First-principles data

- Ti5C2N3 [#71]: r2SCAN longest Ti–neighbour distance in the first coordination sphere 2.166 angstrom
- MgZnSiAl2 [I4mm], on the lattice of MgZnGaAl2: r2SCAN density of states within about 0.2 eV of the Fermi energy 0.382 states/eV per atom
- Fe2Ru9Ag [P4/mmm]: PBEsol density of states within about 0.4 eV of the Fermi energy 1.152 states/eV per atom, spin polarization ratio near the Fermi energy -4.39 %, maximum spin magnetic moment on a single atom 1.062 μ_B
- Pb4GeS2Se3 [R-3m]: HSE06 calculated minimum vertical band gap 0.682 eV
- CuPt-ordered Ga2PAs, under 0.5 GPa: HSE06@PBE calculated band gap 1.8 eV; vs observed: GaP0.5As0.5 (alloy, F-43m) at ambient pressure: band gap 2.05 eV
- anti-ThCr2Si2-type Gd2BiO2, [001], [100] shear strain component = +4.5%: HSE06 calculated band gap 0.0 eV
- La2Pd2Cu [#12]: PET-MAD-S 1.6 (machine-learned potential) bulk elastic modulus 40 GPa
- ScSeTe [#2]: mTASK reciprocal of the direction-averaged inverse hole effective mass 0.229 m_0
- Pd6NiAg [#123], +0.5% uniaxial deformation along [001]: MACE-MPA-0 (machine-learned potential) mean atomic volume 15 Å³/atom
- PbBiPO6 [#149]: LDA (remark: without LO-TO splitting) maximum zone-center phonon frequency (no LO-TO splitting) 693 cm^-1
- Ga3AlBSb5 [#160]: r2SCAN ρ_calc 5.285 g/cm³, average nearest-neighbor distance 2.545 angstrom, unit cell dimension a 4.230 angstrom, lattice constant c 52.06 angstrom, first-shell ⟨d⟩ at the Sb site 2.593 angstrom
- monoclinic InSe: HSE06+D3(BJ) calculated minimum vertical band gap 1.948 eV; vs observed: InSe (rhombohedral, R3m): smallest direct gap 1.35 eV
- LiBa2CuSb2 [#187]: r2SCAN electron effective mass m* 0.36 m_0
- Zn2SiSe4 [#122]: vdW-DF-cx mean atomic volume 23 Å³/atom
- davemaoite (CaSiO3) [#221], -1.5% equibiaxial strain in (001): WC mean atomic volume 9 Å³/atom; vs observed: unstrained CaSiO3 (P-1): volume 13.36 Å³/atom (diffraction)
- CuF3 [#12]: r2SCAN+D3(BJ) maximum spin magnetic moment on a single atom 1.124 μ_B, median photon energy hν for optical transitions 3.580 eV
- LaCoZn3 [#221]: PBEsol density of states within about 0.2 eV of the Fermi energy 0.777 states/eV per atom, maximum spin magnetic moment on a single atom 0.061 μ_B
- ScRhGeAl4 [#123]: PBEsol bulk elastic modulus 106 GPa
- Cu4Hg2SiGeS4Se4 [#1], -1.6% equibiaxial strain in (010): PBEsol strain energy E_s 4.566 meV atom⁻¹, average of the two in-plane principal stresses (tension taken as positive) -2.126 GPa
- HfCoSi [#62]: PBEsol+DMFT calculated band gap 0.0 eV
- ZrMoSe2Te2 [#10]: LDA density of states within about 0.2 eV of the Fermi energy 0.685 states/eV per atom, maximum spin magnetic moment on a single atom 0.000 μ_B
- Cd4SSe2Te [#10]: r2SCAN formation energy per atom -0.6 eV atom⁻¹
- Ce2GeCl2 [#164], under 8 GPa: LDA magnetic moment 0.3 μB/atom
- Ge2H12B2N2 [#14], under 1 GPa: MS-PBEl electron effective mass m* 0.64 m_0
- Ag4Al3 [#107], +1.2% equibiaxial strain in (001): PBEsol mean atomic volume 16 Å³/atom
- ZrMo3Se2Te6 [P3m1]: HSE06 density of states within about 0.4 eV of the Fermi energy 0.139 states/eV per atom
- ZrV3C2N2 [#187]: PBEsol ρ_calc 6.310 g/cm³, average nearest-neighbor distance 2.116 angstrom, unit cell dimension a 2.906 angstrom, lattice constant c 10.65 angstrom, average distance from the Zr site to its 6 nearest neighbors 2.263 angstrom
- Nb2Sn3Pb [#43]: PBEsol density of states within about 0.4 eV of the Fermi energy 0.539 states/eV per atom
- WRu4Al3 [#65]: PET-MAD-S 1.6 (machine-learned potential) bulk elastic modulus 208 GPa
- Gd2S3-type Y2O3 [Pnma], +1.6% biaxial strain in the (001) plane, other dimensions held: r2SCAN average nearest-neighbor distance 2.282 angstrom, d_min(O–first shell) 2.248 angstrom, longest O–neighbour distance in the first coordination sphere 2.663 angstrom
- Fe5Ru4Si3 [#44], in the unit cell of Fe5Co4Si3: HISS magnetic moment 1.3 μB/atom
- Cd3Hg4Se2Te5 [#160]: SevenNet-0 (machine-learned potential) min. optical phonon freq. at Γ (imag. as negative) 12.50 cm^-1